Calculated properties

Task: estimate the DD-RSH-CAM result for Ge-site Bi in Li2ZnGeS4 (space group Pc) (1 out of 4).
Answer: calculated width of the largest electronic gap close to EF 1.784 eV, calculated ε(lowest unoccupied) − ε(highest occupied) 1.678 eV, net spin magnetization integrated over the cell 1 Bohr magnetons and maximum site-projected spin moment 0.167 Bohr magnetons
In experiments on undoped Li2ZnGeS4 (β, monoclinic, Pc), the band gap is 3.49 eV.

Q: What does HSE06 give for Ba3HfSn2O9 (space group P-3m1)?
A: The calculated width of the largest electronic gap close to EF is 4.421 eV and the calculated ε(lowest unoccupied) − ε(highest occupied) is 4.421 eV.

Q: What does r²SCANh give for ordered MgS0.25Te0.75 (space group Pmn2_1)?
A: The calculated width of the largest electronic gap close to EF is 3.560 eV and the calculated ε(lowest unoccupied) − ε(highest occupied) is 3.560 eV.

Q: What does HISS give for SrCaGe (space group P31m)?
A: The calculated width of the largest electronic gap close to EF is 0.368 eV and the calculated ε(lowest unoccupied) − ε(highest occupied) is 0.368 eV.

Q: What does HSE06 give for AgHg2GaS4 (space group I-42m)?
A: The calculated width of the largest electronic gap close to EF is 1.207 eV and the calculated ε(lowest unoccupied) − ε(highest occupied) is 1.207 eV.

Task: estimate the HSE06 result for the neutral Si vacancy (site 1 of 4) in H-type La2Si2O7 (44 atoms/cell).
Answer: calculated width of the largest electronic gap close to EF 3.642 eV, calculated ε(lowest unoccupied) − ε(highest occupied) 1.802 eV, net spin magnetization integrated over the cell 2 Bohr magnetons and maximum site-projected spin moment 0.864 Bohr magnetons

Q: What does DD-PBE0 give for Te-site Pt (4-fold site) in Ga2Te5 (space group I4/m) (1 out of 20)?
A: The calculated width of the largest electronic gap close to EF is 1.473 eV and the calculated ε(lowest unoccupied) − ε(highest occupied) is 1.473 eV.
When Ga2Te5 (I4/m) is measured, the smallest direct gap is 1.36 eV (film, optical absorption corrected for scattering).

Q: What does HISS give for a neutral Ge-on-Si antisite (site 2 of 6) in Si8CGe7 (space group Cm) (32-atom cell)?
A: The calculated width of the largest electronic gap close to EF is 0.408 eV and the calculated ε(lowest unoccupied) − ε(highest occupied) is 0.408 eV.